Computed values

When the P_O defect (site 2 of 3) in orthorhombic Ba2In2O5 [No. 46] (1 out of 20) is calculated with r2SCAN+rVV10, the calculated largest eigenvalue gap in the neighborhood of the Fermi level is 0.771 eV and the calculated HOMO-LUMO gap is 0.771 eV. Measurements on Ba2In2O5 (Ima2) find an optical gap of 2.94 eV (at an unstated temperature, by diffuse reflectance spectroscopy, on a polycrystal).
We ran HSE06 on MgCdHgTe3 [P-4m2] and found that its calculated largest eigenvalue gap in the neighborhood of the Fermi level is 1.356 eV and its calculated HOMO-LUMO gap is 1.356 eV.
We ran HSE06 on the Sn_W defect (6-fold site) in triclinic La2W2O9 [No. 2] (1 out of 4) and found that its calculated largest eigenvalue gap in the neighborhood of the Fermi level is 2.313 eV, its calculated HOMO-LUMO gap is 2.313 eV, its total spin moment ms of the cell is 2 Bohr magnetons and its maximum site-projected spin moment is 0.710 Bohr magnetons.
We ran WC on Se substituting for Te in BeCd3Te4 [P-43m] (1 in 16) and found that its calculated largest eigenvalue gap in the neighborhood of the Fermi level is 1.034 eV and its calculated HOMO-LUMO gap is 1.034 eV.
We ran r2SCAN+D3(BJ) on the neutral H_i defect in cubic LaInF6 [No. 225] (supercell size: 32 atoms) and found that its calculated largest eigenvalue gap in the neighborhood of the Fermi level is 4.691 eV and its calculated HOMO-LUMO gap is 4.691 eV.
We ran HSE06 on Sn2Si5Ge7 [P1] and found that its calculated largest eigenvalue gap in the neighborhood of the Fermi level is 0.873 eV and its calculated HOMO-LUMO gap is 0.873 eV.
We ran DD-RSH-CAM on the S_O defect (next to 2 Ga and 1 Ge) in alpha-Ga4GeO8 [No. 12] (12.5% S-doped) and found that its calculated largest eigenvalue gap in the neighborhood of the Fermi level is 2.104 eV and its calculated HOMO-LUMO gap is 2.104 eV.
When triclinic GaPOS3 [No. 1] is calculated with PBEsol, the calculated largest eigenvalue gap in the neighborhood of the Fermi level is 2.825 eV and the calculated HOMO-LUMO gap is 2.825 eV.